DFT results

monoclinic Ag1 Al1 Te3 Zn1 (space group Cm) by PBEsol+U (remark: doubtful) => hole mass (harmonic mean over directions) 0.605 m_e
CaYCo2Ge2 (space group P-3m1) by DFT (r2SCAN) (remark: doubtful: it relaxed to a cell whose proportions differ from the given one's by over 8%) => lowest optical phonon at the zone centre (negative if imaginary) 85.91 cm⁻¹
SiSSe (space group Ima2) by DFT (LDA) (remark: doubtful: it includes the strain energy of another functional's geometry) => energy relative to the C2/m structure 3.43 meV/atom
MgZn3S2Te2 (space group C2) by DFT (r2SCAN) => volume 24.7 Å³ per atom
In3AlP3Sb (space group R3m) by GFN1-xTB (tight binding) => volume 25.7 Å³ per atom
WRuIr2 (space group I-4m2) by DFT (r2SCAN) => energy of formation -0.19 eV per atom
rhombohedral ordered Cs$_{0.5}$Na$_{0.5}$H (space group R3m) by DFT (PBEsol) (remark: doubtful: two programs disagree under PBEsol) => static permittivity 14.8
TiWP2 (space group P-3m1) by hybrid DFT (HSE06) => lowest optical phonon at the zone centre (negative if imaginary) 209.0 cm⁻¹
monoclinic ordered AuInSe$_{1.5}$S$_{0.5}$ (space group Pm) by HSE06+D3 => volume 27.4 Å³ per atom
hexagonal Al1 Si3 Sr2 (space group P-6m2) by MACE-MPA-0 (machine-learned potential) => elastic constant C44 33.59 GPa, Poisson's ratio (Hill average) 0.267, longitudinal speed of sound in a polycrystal 5.288 km/s, transverse speed of sound in a polycrystal 2.980 km/s, elastic Debye temperature 343.0 K
orthorhombic Mo1 Ta5 (space group Cmmm) by DFT (r2SCAN) => electron-phonon coupling constant λ 0.802, electrons' mean free path at 300 K 4.034 nm
rhombohedral zinc germanium arsenide (space group R3m) by CHGNet 0.3.0 (machine-learned potential) => volume 23.8 Å³ per atom [expt.: ZnGeAs2 (I-42d): volume 22.40 Å³/atom (diffraction)]